Computed values

HISS+SOC gives AgAlO2 (Pna21, #33) a theoretical lowest direct bandgap of 3.431 eV.
hybrid DFT (HSE06) predicts that CuCrO2 (Cmcm, #63) (remark: doubtful) has a maximum site-projected spin moment of 2.613 μ_B. Experiment gives CuCrO2 (R-3m) an ordered moment of 2.8 μB (single crystal, for Cr, 5 K, neutron diffraction).
PET-MAD-S 1.6 (machine-learned potential) gives HfVPd2Si4 (P4/mmm) a C44 of 61.72 GPa, a Voigt-Reuss-Hill Poisson ratio ν_VRH of 0.361, a longitudinal acoustic velocity (polycrystalline average) of 5.305 km/s, a S-wave velocity of the polycrystalline material of 2.477 km/s and a Debye temperature (elastic) of 343.5 K.
DFT (r2SCAN) predicts that ordered HgSe0.4Te0.6 (R3m, #160) (uniaxial strain ε = +0.75% along [1-100]) (remark: without LO-TO splitting) has a highest Γ-point phonon frequency of 166 1/cm.
DFT (PBEsol) gives Fe5Ir (C2/m, #12) a lowest optical-branch frequency at the BZ center (negative for an imaginary mode) of 143.0 1/cm.
HSE06+D3(BJ) gives Pd3TeS3Se2 (Cm, #8) a N(E) within ~0.2 eV of EF of 0.288 states/eV per atom.
r2SCAN+D3(BJ) predicts that Sc3InO6 (R-3) (remark: without LO-TO splitting) has a highest Γ-point phonon frequency of 682 1/cm.
DFT (r2SCAN) gives CrW2CN2 (C2, #5) (at a pressure of 5 GPa) an a-axis length of 6.229 angstrom, a lattice parameter b of 4.921 angstrom, a unit-cell parameter c of 3.925 angstrom, a calculated density of 13.26 g/cm3, a mean nearest-neighbour (NN) spacing of 2.115 angstrom and a mean distance d_avg of the 6 nearest atoms from the Cr site of 2.143 angstrom.
DFT (r2SCAN) gives CaAuMgSi2 (I-4m2, #119) a cell volume per atom of 19.3 Å^3/atom.
BEEF-vdW predicts that NiAu2 (I4/mmm) (remark: without LO-TO splitting) has a highest Γ-point phonon frequency of 190 1/cm.
DFT (PBEsol) gives ZrO2 (P42/nmc, #137) (at a pressure of 20 GPa) (remark: without LO-TO splitting) a highest Γ-point phonon frequency of 723 1/cm. In the lab, ZrO2 (tetragonal, P42/nmc) at ambient pressure shows a highest zone-centre phonon of 648 cm⁻¹ (powder, Raman spectroscopy).
r2SCAN+rVV10 predicts that ordered TaGe0.25Sn0.75 (P-43m, #215) has an enthalpy of formation of 1.47 eV per atom.